Simulation summary

Task: estimate the MS-PBEl result for IrNi2Pd3 (Amm2).
Answer: density of states within about 0.4 eV of the Fermi level 1.014 states/eV per atom, spin polarisation near the Fermi level -21.33 % and largest spin moment on one atom 1.175 μB

Task: estimate the DFT-r2SCAN result for Hf substituting for Zr (next to 8 In and 4 Zr) in Zr4AuIn3 (P4/mmm) (1 in 16).
Answer: lattice constant a 3.139 Å, lattice constant c 17.29 Å, mean distance from the doped site to its 12 nearest neighbours 3.136 Å and change in volume per atom -0.173 %

Task: estimate the HISS result for fergusonite dysprosium orthoniobate.
Answer: computed band gap 5.90 eV
Measurements on it find a band gap of 4.9 eV (monoclinic fergusonite, powder, 300 K, diffuse reflectance).

Q: What does DFT-PBEsol give for Au3O4 (P21/c)?
A: The computed band gap is 0.00 eV.

Task: estimate the DFT-r2SCAN result for Bi substituting for Te in Cs2TeO3 (P3) (1 in 6).
Answer: substitution energy 2.39 eV

Q: What does r2SCAN+SOC give for Ag5Cu4 (Fmm2) (remark: doubtful: it includes the strain energy of another functional's geometry)?
A: The energy of formation is 0.10 eV per atom.

Q: What does optB88-vdW give for the (100) surface of Sc2Pt2Ga (Immm) (6.3 Å film)?
A: The density of states within about 0.2 eV of the Fermi level is 0.787 states/eV per atom.

Task: estimate the HISS result for a neutral P vacancy in a sheet of CaPS3 (40-atom cell) (remark: doubtful).
Answer: electron affinity 3.51 eV

Q: What does r2SCAN+D3(BJ)+SOC give for the (11-20) surface of LiLuSTe (P3m1) (10.2 Å film)?
A: The ionization potential is 5.17 eV.

Task: estimate the DFT-PBEsol result for the (100) surface of Nb5V (C2/m) (14.5 Å film).
Answer: work function 3.82 eV

Q: What does DFT-PBEsol give for triclinic In2Al3GaN2As4 (P1)?
A: The mean distance from Ga to its nearest neighbour is 2.184 Å.

Task: estimate the r2SCAN-L result for SrPd12 (Immm).
Answer: density of states within about 0.4 eV of the Fermi level 1.381 states/eV per atom